First-principles data

According to DFT-LDA, Ag2CoSnO4 [C2/m] (ferromagnetic configuration) has a maximum site-projected spin moment of 2.592 Bohr magnetons.
According to r²SCAN, novgorodovaite (CaCH2O3Cl) (remark: doubtful) has a conduction-band effective mass of 3.64 m_e.
According to GGA-PBEsol, MgCo6P4 [P-6m2] has a V/N of 11.0 Å3/atom. When it is measured, the volume is 11.62 Å³/atom (diffraction).
At the HSE06@PBE level, natrite (Na2CO3) (+1% strain applied along the [001] axis) shows a calculated smallest valence-to-conduction band gap at the same k-point of 5.909 eV.
According to GGA-PBEsol, Mn2FeNi9 [Cmmm] ((001) plane strained biaxially by -2%) has a magnetization M of 1.20 μB per atom.
According to SevenNet-l3i5+D3(BJ) (machine-learned potential), BiSbS3 [R3m] has a GH of 20.35 GPa, a modulus of elasticity (Hill average) of 52.59 GPa, a c11 of 82.76 GPa, a c12 of 33.35 GPa, a c13 of 30.06 GPa and a c33 of 45.94 GPa.
According to GGA-PBEsol, a freestanding sheet of ZrPb3S8 (remark: doubtful) has an electron work function of 6.59 eV.
According to PBE+D3(BJ), GeBi2I2 [R-3m] (-2.4% biaxial strain in the (0001) plane) has a calculated band gap of 0.00 eV.
According to DFT-LDA, SnGeSeTe [R3m] has a B0 of 46 GPa.
According to RPBE, Sn3Ge2SiN8 [Pm] (-1.5% strain applied along the [100] axis) has a conduction-band effective mass of 0.20 m_e.
According to GGA-PBE, MgHf2Zr [Pmm2] has a density of electronic states g(E) within roughly 0.4 eV on either side of the Fermi level of 1.019 states/eV per atom.
At the GGA-PBE level, Ag2InGaO4 [P-6m2] shows a c33 of 328.0 GPa and a c44 of 13.73 GPa.
At the GGA-PBEsol level, Al3PAs2 [P3m1] ((11-20) plane strained biaxially by +1.5%) shows a direction-averaged hole mass mh (harmonic mean) of 0.269 m_e.
According to GGA-PBEsol, Bi2InGaO6 [P-6m2] has a V/N of 14.4 Å3/atom.
According to SevenNet-0 (machine-learned potential), LuGaAl2O6 [R3] has a V/N of 10.2 Å3/atom.
At the HSE level, TiSiO4 [P2] shows a calculated smallest valence-to-conduction band gap at the same k-point of 5.789 eV.
At the PBE+D3(BJ) level, Sn2SeTe3 [P3m1] shows a V/N of 29.4 Å3/atom.
According to PBE0@PBE, SnMgO2 [P21/m] has a calculated band gap of 3.28 eV.
At the GGA-PBE level, 2H-AuAlO2 [P63/mmc] shows an E_form of -1.89 eV per atom.
According to PET-MAD-S 1.6 (machine-learned potential), rutile SnO2 [P42/mnm] ((001) plane strained biaxially by +0.8%) has a total energy per atom referenced to zero strain of 1.503 meV per atom and a mean in-plane stress (negative in compression) of 2.457 GPa.
At the DFT-LDA level, BN [Fmm2] (+2.4% biaxial strain in the (010) plane, other dimensions held) shows a calculated band gap of 2.82 eV. In the lab, unstrained BN (hexagonal, P63/mmc) shows a band gap of 6.4 eV (approximate).
At the GGA-PBE level, FePtPdNi [Pmmm] ((001) plane strained biaxially by +3%) shows a V/N of 14.0 Å3/atom.
According to HSE, ScVBr6 [P-31m] (+2% strain along [1-100], no Poisson relaxation) has a maximum site-projected spin moment of 1.835 Bohr magnetons.
At the DFT-LDA level, α-CsCl [Pm-3m] (at p = 1.5 GPa) shows a V/N of 29.5 Å3/atom. When CsCl (Pm-3m) at ambient pressure is measured, the volume is 35.04 Å³/atom (diffraction).